Calculated properties

MACE-MPA-0 (machine-learned potential) predicts that TmCuAs$_2$ (space group P4/nmm) (remark: not the ground state) has a volume of 18 Å³ per atom. Measurements on it find a volume of 18.15 Å³/atom (295 K, diffraction).
CHGNet 0.3.0 (machine-learned potential) gives bcc Fe (space group Im-3m) a volume of 12 Å³ per atom. When it is measured, the volume is 11.64 Å³/atom (10 K, diffraction).
PBEsol gives ordered HfTa$_{0.5}$Nb$_{0.5}$C$_2$ (space group C2/m) (+3% biaxial strain in the (001) plane) a volume of 12 Å³ per atom.
PBE predicts that AuGa (space group Pnma) has a volume of 19 Å³ per atom. Experimentally, it has a volume of 17.14 Å³/atom (diffraction).
PBEsol predicts that Rb$_2$LiBiCl$_6$ (space group P4/mmm) has a volume of 30 Å³ per atom.
PBEsol predicts that CuZnS$_2$ (space group P-4m2) has a volume of 18 Å³ per atom.
PBEsol predicts that Cr3Si-type Nb$_3$Pt has a volume of 17 Å³ per atom. In the lab, it shows a volume of 17.13 Å³/atom (diffraction).
rev-vdW-DF2 gives Sn4SSe2Te (space group Pm) a volume of 28 Å³ per atom.